PET-OMat-S (machine-learned potential) run on fluorite-type strontium difluoride finished: V/N = 16.8 Å^3/atom [experiment: volume 16.26 Å³/atom (diffraction)]
DFT (PBEsol) run on ScAlN2 in P3m1, +2.4% biaxial strain in the (0001) plane finished: V/N = 12.2 Å^3/atom
DFT (PBEsol) run on fluorite-type gold dialuminide, +2% biaxial (001) strain at constant perpendicular cell length finished: bulk resistivity × MFP, basal plane = 10.14 10⁻¹⁶ Ω m², c-axis resistivity–mean free path product = 10.85 10⁻¹⁶ Ω m², strain energy E_s = 10.51 meV per atom, average of the two in-plane principal stresses (tension taken as positive) = 4.461 GPa
DFT (PBEsol) run on ordered KI₀.₇₅Cl₀.₂₅ in Pm3̄m, #221 finished: V/N = 40.6 Å^3/atom
optB88-vdW run on beta-lead difluoride finished: theoretical electronic band gap = 4.44 eV [experiment: band gap 5.0 eV (CaF2 type, approximate)]
vdW-DF-cx run on cristobalite-type BAsO4 in I-4 finished: electron band mass = 0.87 mₑ
DFT (PBEsol) run on ordered AlP₀.₅As₀.₅ in P3m1, #156, +2.4% biaxial (112̄0) strain at constant perpendicular cell length finished: hole effective mass m_h* harmonically averaged over directions = 0.300 mₑ, strain energy E_s = 13.92 meV per atom, average of the two in-plane principal stresses (tension taken as positive) = 4.156 GPa
DFT-LDA run on NaTlO₂ in R3̄m, #166, at p = 4.5 GPa finished: hole effective mass m_h* harmonically averaged over directions = 1.043 mₑ
DFT (PBE) run on rock-salt LaTe in Fm-3m (remark: without LO-TO splitting) finished: top zone-centre optical mode = 144 cm-1
B3LYP run on α-Zr₂N₂S, at p = 2 GPa finished: theoretical electronic band gap = 1.92 eV [experiment: Zr2N2S (P63/mmc): optical gap 2.9 eV (film, nanostructure, 99 nm, ellipsometry)]
LAK run on hexagonal diamond elemental silicon (remark: without LO-TO splitting) finished: top zone-centre optical mode = 526 cm-1 [experiment: highest zone-centre phonon 516 cm⁻¹ (4-layer polytype, powder, Raman at room temperature)]
r2SCAN meta-GGA run on niobium indium carbide MAX phase finished: ρ(300 K) = 24.2 μΩ·cm
r2SCAN meta-GGA run on NiCuAl2 in P4/mmm finished: frequency of the lowest Γ-point optical mode (negative values denote imaginary frequencies) = 156.9 cm-1, phonon-limited basal-plane resistivity at room temperature = 5.473 μΩ·cm, c-axis resistivity due to electron-phonon scattering at room temperature = 6.062 μΩ·cm, EPC constant λ = 0.225, mean free path l_e of conduction electrons at room temperature = 23.52 nm
DFT (PBEsol) run on rock-salt RbI in Fm-3m finished: theoretical electronic band gap = 3.79 eV [experiment: band gap 6.1 eV (rocksalt)]
TASK run on zinc-blende aluminium arsenide in F4̄3m, #216, uniaxially strained by -3% along [111], zero transverse strain finished: theoretical smallest valence-to-conduction band gap at the same k-point = 3.721 eV [experiment: unstrained AlAs (F-43m): smallest direct gap 3.02 eV (298 K, at zone centre)]
DFT-LDA run on Pd₂Cd₃ in P3̄m1, #164 (remark: without LO-TO splitting) finished: top zone-centre optical mode = 200 cm-1